How well do first-principles methods describe hexagonal antiperovskite LiBa3N?

Lattice constant c. Calculations give 6.782 Å with PBEsol and 6.872 Å with r²SCAN. Experiment gives 6.922 Å (powder X-ray diffraction).

Lattice constant a. Calculations give 8.272 Å with r²SCAN and 8.129 Å with PBEsol. Measurements give 8.182 Å (powder X-ray diffraction).